| Compound | Symmetry | System | Theory | Remark | Volume [Å³ per atom] | measured |
|---|---|---|---|---|---|---|
| K2WO4 | Fd-3m | - | GGA-PBEsol | - | 17.4 | K2WO4 (C2/m): volume = 18.36 Å³/atom (diffraction) |
| RbHg₄As₃ | P4/mmm | - | GGA-PBE | - | 27.6 | - |
| tetragonal copper cadmium germanium selenide | - | ε_biax = +1.5% in the (110) plane | GGA-PBEsol | - | 23.1 | - |
| In₂TeS | P2₁/m | - | LDA | - | 26.6 | - |
| Cd₄SnSiO₈ | I4̄ | under uniaxial strain of +1.5% in the [001] direction | PET-MAD-S 1.6 (machine-learned potential) | - | 14.7 | - |
| D0a NbNi₃ | - | ε_biax = -3% in the (001) plane | PET-MAD-S 1.6 (machine-learned potential) | - | 11.7 | unstrained NbNi3 (Pmmn): volume = 12.32 Å³/atom (diffraction) |
| HgZnSe₂ | P3m1 | P3m1-ordered, unlike-pair fraction 12% | GGA-PBE | - | 27.1 | - |
| SnSi₆C₇ | R3m | under uniaxial strain of -1.5% in the [112̄0] direction | PET-MAD-S 1.6 (machine-learned potential) | - | 11.0 | - |
| Zn₃Bi₂ | Pn3̄m | - | GGA-PBE | - | 28.5 | - |
| Pd2Ga | P-62m | - | rSCAN | - | 14.7 | Pd2Ga (Pnma): volume = 14.54 Å³/atom (diffraction) |
| TiCo | P4/nmm | - | SevenNet-l3i5 (machine-learned potential) | - | 13.6 | - |
| Ta₂NbN₃ | P6̄ | ε_biax = -1.5% in the (101̄0) plane | SevenNet-l3i5 (machine-learned potential) | - | 11.5 | - |
| WPtS₄ | P6̄m2 | - | PBE+D3(BJ) | - | 18.1 | - |
| AlBP₂ | P1 | P1-ordered | PET-OMat-S (machine-learned potential) | - | 16.2 | - |
| trigonal dilithium hexafluorozirconate | - | - | SevenNet-l3i5+D3(BJ) (machine-learned potential) | - | 11.3 | volume = 11.09 Å³/atom (diffraction) |
| MgAg₄Cd₂Sn | R3̄m | - | PET-OMAD-S (machine-learned potential) | - | 18.7 | - |
| AgCu2Br3 | Cmcm | - | AM05 | doubtful: it relaxed to a cell whose proportions differ from the given one's by over 8% | 28.6 | - |
| HfWO5 | Pmn21 | - | PET-OMat-S (machine-learned potential) | - | 14.6 | - |
| Zr | Fm-3m | - | r²SCAN | - | 23.4 | Zr (Im-3m): volume = 23.72 Å³/atom (diffraction) |
| SnSiO4 | I-4 | - | SevenNet-0 (machine-learned potential) | - | 19.0 | - |
| GeSi₃C₃Sn | P3m1 | pressurized to 6 GPa | GGA-PBEsol | - | 13.1 | - |
| InGa₃N₂AsP | Cm | - | MACE-MPA-0 (machine-learned potential) | - | 17.6 | - |
| Ga₄Al₃P₇ | R3m | ε_biax = +2% in the (0001) plane | PET-OMat-S (machine-learned potential) | - | 21.5 | - |
| gallium monophosphide | - | - | GFN1-xTB (tight binding) | - | 22.5 | volume = 20.24 Å³/atom (diffraction) |
| Al₃As₃N₈ | Pm | - | GGA-PBE | - | 12.1 | - |
| spinel CoNi2S4 | Fd-3m | -2.4% biaxial strain in the (001) plane | r²SCAN | - | 14.0 | - |
| HfTa | I4₁/amd | - | GGA-PBE | - | 20.0 | - |
| Ir₃PdFe₃ | R3 | - | PET-OMat-S (machine-learned potential) | - | 13.6 | - |
| TaNbSb₂ | Imm2 | - | GGA-PBEsol | - | 20.7 | - |
| Pb₂MgH₆ | I4/mmm | - | PET-OMAD-S (machine-learned potential) | - | 11.6 | - |
| K₂WAgI₆ | Fm3̄m | - | PET-MAD-S 1.6 (machine-learned potential) | - | 37.9 | - |
| A15 V₃Ge | - | - | MACE-MPA-0 (machine-learned potential) | - | 13.1 | volume = 13.55 Å³/atom (diffraction) |